Computed values

| Formula | Symmetry | Theory | V/N [Å³ per atom] | experiment |
|---|---|---|---|---|
| C14H2F10N2O2 | P21/c | r2SCAN+rVV10 | 10.9 | - |
| RhPt4Cu4 | I4/mmm | r2SCAN | 13.6 | - |
| Fe2UI8 | C2/m | r2SCAN+U+rVV10 | 40.2 | - |
| TiRhPdSn | I-4m2 | r2SCAN | 16.0 | - |
| Ta8Nb3W2 | P-1 | r2SCAN | 17.6 | - |
| Ca3Pd2P3 | Cmcm | r2SCAN | 20.1 | - |
| Tl2YPuS4 | P2/m | r2SCAN+rVV10 | 26.4 | - |
| Sr2Ag3US6 | C2/m | r2SCAN | 23.6 | - |
| HfSn2 | Cmcm | r2SCAN | 22.7 | - |
| Y6Mg23Te | Fm-3m | r2SCAN | 24.6 | - |
| (NH4)2Cu2P6O18·8H2O | P-1 | r2SCAN+U+rVV10 | 9.1 | - |
| Hf6Pt7Al16 | Fm-3m | r2SCAN | 16.1 | - |
| SrMgAgSn2 | I-4m2 | r2SCAN | 26.6 | - |
| PdPt2Sn4 | C2/m | r2SCAN | 21.6 | - |
| TlInCl4 | I41/amd | r2SCAN+rVV10 | 34.9 | - |
| C16H18N2O9 | P1 | r2SCAN+rVV10 | 8.8 | volume = 9.63 Å³/atom (296 K, diffraction) |
| Nb2CrFe3 | R-3m | r2SCAN | 13.6 | - |
| Sr8Sc | I4/mmm | r2SCAN | 52.1 | - |
| HoPSe4 | P-1 | r2SCAN+rVV10 | 26.7 | - |
| RbOsTeO6 | P312 | r2SCAN | 16.7 | - |
| SrWON2 | Pmc21 | r2SCAN | 13.0 | - |
| Zr4InC2Sb | P-6m2 | r2SCAN | 18.2 | - |
| Ru6CuP4 | P-6m2 | r2SCAN | 13.3 | - |
| TiTaWRh | P4mm | r2SCAN | 15.8 | - |
| VS2F5 | P1 | r2SCAN+U+rVV10 | 15.9 | - |
| ScZn11Ge | C2/m | r2SCAN | 15.2 | - |
| Fr2PdP | Amm2 | r2SCAN+rVV10 | 35.6 | - |
| C16H10N4O4PbS2 | P2/c | r2SCAN+rVV10 | 10.7 | - |
| CaZnF4 | P21/c | r2SCAN | 12.4 | CaZnF4 (I41/a): volume = 13.00 Å³/atom (diffraction) |
| Cs2SnBr4Cl2 | C2/m | r2SCAN+rVV10 | 33.2 | - |
| C8H10N4NiO6 | P21/c | r2SCAN+rVV10 | 8.7 | - |
| K2ReBr5Cl | I4mm | r2SCAN+rVV10 | 29.6 | - |